Crystal & Symmetry & Case & Functional & Remark & Result & experiment \\
\hline
Mg₃Sn₃S₄Se₂ & #156 & - & PBEsol & - & C33 111.3 GPa; C44 43.36 GPa; VRH Poisson's ratio 0.293; longitudinal acoustic velocity (polycrystalline average) 4.720 km s⁻¹; polycrystalline transverse sound velocity 2.556 km s⁻¹; θ_D^el 305.8 K & - \\
AgGa2Ge & P4/mmm & - & PBEsol & doubtful & Fermi-surface average of v_F 11.30 10⁵ m/s & - \\
Ge2BiInTe5 & Cm & - & PBEsol & doubtful: differences from other cells or methods may come from unequal k-meshes, smearings or other settings & lowest q = 0 optical phonon frequency ν_opt (minus sign if imaginary) -54.00 cm^-1 & - \\
TiTa₂W₅ & #139 & - & r2SCAN & - & density of states within about 0.2 eV of the Fermi energy 0.811 states/eV per atom & - \\
W2CrSi2C5 & P3m1 & on the lattice of W2HfSi2C5 & LDA & - & density of states within about 0.2 eV of the Fermi energy 0.440 states/eV per atom; spin polarization near the Fermi level -9.13 %; largest local spin magnetic moment μ_spin 1.605 Bohr magnetons & - \\
nickel(III) fluoride (NiF₃) & #167 & at the lattice parameters of PdF₃ & BLYP & - & net magnetic moment μ 0.28 Bohr magnetons per atom & - \\
Pd₂RhIn₃ & #164 & - & PBEsol & - & enthalpy of formation -0.48 eV per atom & - \\
Fe₃Ge & #225 & uniaxially strained by -1.2% along [111] & PBEsol & - & net magnetic moment μ 1.27 Bohr magnetons per atom & unstrained Fe3Ge (Fm-3m): saturation moment per atom = 1.323 μB (saturation magnetisation) \\